Simulation summary

Compound, Space group, System, Method, Remark, Result, measured
Li5AsO, F-43m, -, MACE-MPA-0 (machine-learned potential), -, enthalpy of formation -0.81 eV per atom, -
BiS2, C2/m, under biaxial strain of +2% in the (001) plane, PBE+D3(BJ), -, lattice parameter a 16.11 Å; lattice constant b 4.077 Å; lattice constant c 11.19 Å; ρ 6.345 g/cc; ⟨d_NN⟩ 2.462 Å; shortest S–neighbor distance in the first coordination shell 2.059 Å, -
PbSnSTe, R3m, "under biaxial strain of +2.4% in the (11-20) plane, other dimensions fixed", GGA-PBE, -, E(ε) − E(0) 6.605 meV atom⁻¹; mean in-plane stress σ_∥ (positive = tensile) 1.498 GPa, -
Sr2ZrSnO6, P4/mbm, -, rigid-ion Morse (force field), -, Γ-point frequency of the computational cell's topmost phonon branch 925.8 cm^-1; energy relative to the I4/m ordering 0.856 meV atom⁻¹, -
Li2AuGa, F-43m, external pressure of 15 GPa, MS2, -, density of electronic states g(E) within roughly 0.2 eV on either side of the Fermi level 0.258 states/eV per atom; ⟨v_F⟩ 11.32 10⁵ m/s, -
Sc2LuAlO6, P-6m2, -, GGA-PBEsol, -, enthalpy of formation -3.35 eV per atom, -
SbIn, C2/m, -, r²SCAN, -, volume 27.2 Å^3/atom, SbIn (F-43m): volume 33.98 Å³/atom (diffraction)
Ru5Pt3, P-6m2, under biaxial strain of +2% in the (0001) plane, r²SCAN, -, density of electronic states g(E) within roughly 0.2 eV on either side of the Fermi level 1.133 states/eV per atom; mean in-plane stress σ_∥ (positive = tensile) 9.817 GPa, -
Ga3Al2N2Sb3, Imm2, -, PET-MAD-S 1.6 (machine-learned potential), -, bulk modulus 75 GPa, -
Sr2SiN2Cl2, C2/m, -, HSE, -, calculated bandgap 3.86 eV, -
ScSbSeTe2, -, "sheet, +1% uniaxial strain along a shortest lattice vector", HSE, -, calculated lowest direct bandgap 1.310 eV, -
RbHf2PCl6, P4/mmm, -, GGA-PBE, doubtful: it includes the strain energy of another functional's geometry, enthalpy of formation -0.94 eV per atom, -